| Compound | Space group | Case | experiment | Method | Remark | Result |
|---|---|---|---|---|---|---|
| Ca2CuF8 | C2/m, monoclinic | (010) biaxial strain, ε = +1% | - | AM05 | - | largest local magnetic moment (spin contribution) 0.000 μ_B |
| C4H10Br2CuN10 | P-1 | - | - | r²SCAN+D3(BJ) | - | largest local magnetic moment (spin contribution) 0.577 μ_B |
| BrI5Ti2 | Cm, monoclinic | - | - | r²SCAN+rVV10 | - | largest local magnetic moment (spin contribution) 0.951 μ_B |
| K2MnGeF6 | R-3 | - | - | HSE06 hybrid DFT | - | largest local magnetic moment (spin contribution) 4.634 μ_B |
| Ni3O6Pt | R3, rhombohedral | - | - | HSE06 hybrid DFT | not the ground state | largest local magnetic moment (spin contribution) 1.674 μ_B |
| BaIrO6Pt | P312, trigonal | - | - | r²SCAN+SOC | - | largest local magnetic moment (spin contribution) 1.174 μ_B; largest single-atom μ_orb (magnitude) 0.034 μ_B |
| Ni2SiO4 | Fd-3m | - | Ni2SiO4 (Pnma): ordered moment 2.03 μB (for Ni, 2 K, neutron powder diffraction) | TASK | - | largest local magnetic moment (spin contribution) 1.733 μ_B |
| Rb2FeBr5 | I4mm | - | - | r2SCAN meta-GGA | not the ground state | largest local magnetic moment (spin contribution) 3.875 μ_B |
| Co4NiS8V | R3m, rhombohedral | (0001) biaxial strain, ε = +3% | - | HSE06 hybrid DFT | doubtful | largest local magnetic moment (spin contribution) 2.480 μ_B |
| H2Mn2O3 | P-3m1, trigonal | - | - | MS-B86bl | not the ground state | largest local magnetic moment (spin contribution) 4.553 μ_B |
| IrNi5 | C2/m, monoclinic | - | - | DFT (PBEsol) | - | largest local magnetic moment (spin contribution) 0.704 μ_B |
| CrF6Mn | R-3, rhombohedral | in the CdCrF6 lattice | - | HSE06 hybrid DFT | - | largest local magnetic moment (spin contribution) 3.757 μ_B |
| Ag2Mn2NiO6 | R-3, rhombohedral | - | - | DFT (PBEsol) | not the ground state | largest local magnetic moment (spin contribution) 2.750 μ_B |
| Cl6Li2MnPb | P-1, triclinic | parallel spin configuration | - | r2SCAN meta-GGA | - | largest local magnetic moment (spin contribution) 4.441 μ_B |
| IrO4Sr2 | P4/mmm, tetragonal | (100) biaxial strain, ε = -2% | unstrained IrO4Sr2 (tetragonal layered perovskite, I41/acd): ordered moment 0.208 μB (single crystal, for Ir, 4 K, single-crystal neutron diffraction) | r2SCAN meta-GGA | - | largest local magnetic moment (spin contribution) 1.663 μ_B; energy relative to the unstrained structure 7.975 meV atom⁻¹; half-trace of the in-plane stress tensor (compression negative) -3.733 GPa |
| AgGdO2 | P63/mmc, hexagonal | - | - | HSE06 hybrid DFT | - | largest local magnetic moment (spin contribution) 6.837 μ_B |
| MoO8Ti2Zr | P422, tetragonal | - | - | HSE06 hybrid DFT | - | largest local magnetic moment (spin contribution) 1.710 μ_B |
| Mn4SSe3 | Amm2 | - | - | r2SCAN meta-GGA | not the ground state | largest local magnetic moment (spin contribution) 4.499 μ_B |
| CuMnRbTe2 | I-4m2, tetragonal | - | - | MS-PBEl | - | largest local magnetic moment (spin contribution) 4.299 μ_B |
| Cs2CrBr6 | Fm-3m | - | - | HSE06 hybrid DFT | - | largest local magnetic moment (spin contribution) 3.059 μ_B |
| Cu4FeS7Si2 | C2, monoclinic | - | - | mBJ | not the ground state | largest local magnetic moment (spin contribution) 3.397 μ_B |
| layered LiCrO2 | R-3m | spins alternating (11-20) planes | LiCrO2 (R-3m): ordered moment 2.68 μB (for Cr, neutron diffraction) | r2SCAN meta-GGA | - | largest local magnetic moment (spin contribution) 2.775 μ_B |
| Nd2InNO3 | I4mm | - | - | mTASK | - | largest local magnetic moment (spin contribution) 2.979 μ_B |
| Ba2MnO6Pb | P-3m1, trigonal | up-up-down spin configuration | - | DFT (PBEsol) | - | largest local magnetic moment (spin contribution) 2.682 μ_B |
| CdCrO10Si4 | P4/ncc, tetragonal | in the MgCrSi4O10 lattice | - | HISS | - | largest local magnetic moment (spin contribution) 3.231 μ_B |
| Mn4PbSe2Te3 | I-4m2, tetragonal | in the PbCd4Se2Te3 lattice | - | DFT (PBEsol) | - | largest local magnetic moment (spin contribution) 4.389 μ_B |
| As2CdCoMgO8 | P1, triclinic | (001) biaxial strain, ε = -0.8% | - | r²SCANh | - | largest local magnetic moment (spin contribution) 2.728 μ_B |
| Hg3MnSe4 | P-43m, cubic | spins antiparallel between neighbouring (001) planes | - | HSE06 hybrid DFT | - | largest local magnetic moment (spin contribution) 4.417 μ_B |
| H6LiMnRb2 | P-3m1, trigonal | - | - | HSE06 hybrid DFT | - | largest local magnetic moment (spin contribution) 1.746 μ_B |
| Li2MnSe4Si | I-42m, tetragonal | (001) biaxial strain, ε = +1.5% | - | MS2 | - | largest local magnetic moment (spin contribution) 4.310 μ_B |
| F2Fe2OSe2Sr2 | I4/mmm, tetragonal | spins antiparallel between neighbouring (101) planes | - | r2SCAN meta-GGA | - | largest local magnetic moment (spin contribution) 3.468 μ_B; energy relative to the ferromagnetically initialized state -4.31 meV per Fe atom |
| IrO8SSe | Cm, monoclinic | - | - | HSE06+D3(BJ) | - | largest local magnetic moment (spin contribution) 0.734 μ_B |